First-principles data

Cr2Co3Cu (P4/mmm) / PBEsol+DMFT / largest long-lived d-shell local moment in the paramagnetic state: 0.352 μ_B / highest instantaneous on-site magnetic moment of the d electrons: 2.011 μ_B / quasiparticle mass renormalization: 1.503
TiMnAu6 (C2/m) / PBEsol / net magnetic moment μ: 0.5 μ_B/atom
TiOsFeAl (No. 216) / WC / formation energy: -0.5 eV/atom
Cd3ZnSeTe3 (No. 156) / LDA (remark: doubtful: the gap is so narrow that the bands may be inverted) / directionally averaged hole effective mass (harmonic mean): 0.125 m0
LiIrPb2O6 (No. 146) / HISS (remark: doubtful) / computed direct band gap: 0.741 eV
K5CuO2Te (P4/mmm) / DD-PBE0 / computed bandgap energy: 3.6 eV
V2N (divanadium nitride) (No. 136) / WC / formation energy: -1.2 eV/atom; vs observed: V2N (P-31m): formation enthalpy -264.5 kJ/mol (298 K)
V2Pd3Au3 (No. 69) / OFR2 / net magnetic moment μ: 0.7 μ_B/atom
Ir5Ni (Pm), at 4 GPa / r2SCAN / DOS near EF (about ±0.2 eV): 1.260 states/eV per atom
Au3Cu (No. 11) / PET-OMat-S (machine-learned potential) / cell volume per atom: 17 Å³/atom; vs observed: Au3Cu (Pm-3m): volume 15.58 Å³/atom (diffraction)
Al2TiO5 (Pnnm), on the lattice of Al2SiO5 / HSE06 / computed bandgap energy: 5.8 eV
RbBeP (No. 194) / RPA@r²SCAN / formation energy: -0.5 eV/atom
ScPb2TaO6 (No. 14) / HSE06+BSE / index of refraction at 589 nm (excitons included): 2.627; vs observed: ScPb2TaO6 (perovskite): refractive index 2.489 (single crystal, at 590 nm, prism critical angle)
Mn3Fe3Pt2Ni2 (No. 99) / TM / computed bandgap energy: 0.0 eV
RuAu7 (No. 225) / PBEsol / cell volume per atom: 17 Å³/atom
KNaZnCdBiSb (No. 156) / PBEsol / formation energy: -0.3 eV/atom
calcite-type aluminum orthoborate / r2SCAN / optical absorption threshold at 10 per micron: 8.151 eV / reflectance at 589 nm: 7.152 % / real part of the complex refractive index at 589 nm: 1.730 / extinction coefficient at 589 nm: 0.000
UPTe (No. 139) / PBEsol / DOS near EF (about ±0.2 eV): 2.005 states/eV per atom / degree of spin polarisation around EF: 72.35 % / largest atomic spin magnetic moment: 1.322 μ_B; vs observed: ordered moment 1.44 μB (for U, at liquid helium temperature, by neutron diffraction)
Ti5Co2 (No. 15), 5 GPa / r2SCAN (remark: doubtful: the cell's symmetry or starting geometry may have kept it from a lower structure) / DOS near EF (about ±0.4 eV): 0.927 states/eV per atom
GeSe2 (germanium diselenide) (No. 194) / vdW-DF3-opt1 / DOS near EF (about ±0.2 eV): 0.510 states/eV per atom / total energy with respect to the P41212 structure: 182.7 meV/atom
rocksalt indium monoselenide, 1.5 GPa / HSE06 / cell volume per atom: 24 Å³/atom
Mg3Sc2O6 (No. 160) / HSE06 / formation energy: -3.2 eV/atom
Pb2FeH6 (Fm-3m) / SCAN / formation energy: 0.2 eV/atom
Sn5S2SeTe2 (No. 107) / mTASK (remark: doubtful) / optical absorption threshold at 10 per micron: 0.825 eV
Mn3MoO6 (No. 148) / PBEsol / largest atomic spin magnetic moment: 3.730 μ_B
Cs2NbI6 (No. 225), under biaxial strain of +2.4% in the (110) plane, other dimensions fixed / r2SCAN / mean nearest-neighbor separation: 3.106 Å / distance from cesium to the closest atom in its first coordination shell: 4.125 Å / maximum first-shell Cs–neighbour separation r_max: 4.222 Å
SrAs4O6Br2 (No. 139) / AM05 / DOS near EF (about ±0.4 eV): 0.102 states/eV per atom
Ti2V2CN3 (No. 65) / PBEsol / DOS near EF (about ±0.2 eV): 0.517 states/eV per atom
Na3BrI2 (No. 44) / B3PW91 / computed direct band gap: 5.194 eV
Zn2SnSe4 (No. 82) / LDA (remark: doubtful: it includes the strain energy of another functional's geometry) / formation energy: -0.5 eV/atom
Sc2MnS (No. 63) / PET-OMat-S (machine-learned potential) (remark: doubtful: it relaxed to a cell whose proportions differ from the given one's by over 8%; without LO-TO splitting) / top zone-centre optical mode: 308 cm⁻¹
Cr8Co (No. 139), uniaxial strain ∥ [100]: +2.4% / r2SCAN (remark: doubtful) / cell volume per atom: 12 Å³/atom